Computed values

CuO (copper oxide) in P4₂/mmc | DFT (PBE) | volume 11.2 Å³ per atom [lab value: CuO (C2/c): volume 10.11 Å³/atom (diffraction)]
AuInSTe in R3m | MACE-MPA-0 (machine-learned potential) | volume 31.4 Å³ per atom